Simulation summary

Na3AsS4 (sodium thioarsenate) (space group P-42_1c); DFT-PBE; crystallographic density D_x 2.485 g/cm^3; average nearest-neighbour interatomic distance 2.466 Å; length of lattice vector a 7.101 Å; cell parameter along the c axis 7.213 Å; mean radius of the first coordination shell around the sulfur site 2.204 Å [observed: a = 7.041, c = 7.142 Å (298 K, powder XRD)]